Computed values

Compound & Symmetry & Method & Theoretical band gap [eV] & expt. \\
\hline
Na2AlBS4 & #5 & HSE06 hybrid DFT & 4.78 & - \\
Ra2BaI3F3 & #59 & HSE06 hybrid DFT & 5.19 & - \\
InBr & Cmcm & HSE06 hybrid DFT & 1.40 & band gap = 2.13 eV (single crystal, 2 K, wavelength-modulated absorption) \\
Ca13Mg8Te7O42 & #146 & r2SCAN meta-GGA & 3.53 & - \\
NaHfZrN3 & #12 & HSE06 hybrid DFT & 1.49 & - \\
TlBaScBr6 & #2 & DD-r2SCANH with spin-orbit coupling & 5.07 & - \\
digold sulfide & #224 & HSE06 hybrid DFT & 2.97 & - \\
Ce2Ni2Sn & #71 & r2SCAN meta-GGA & 0.00 & - \\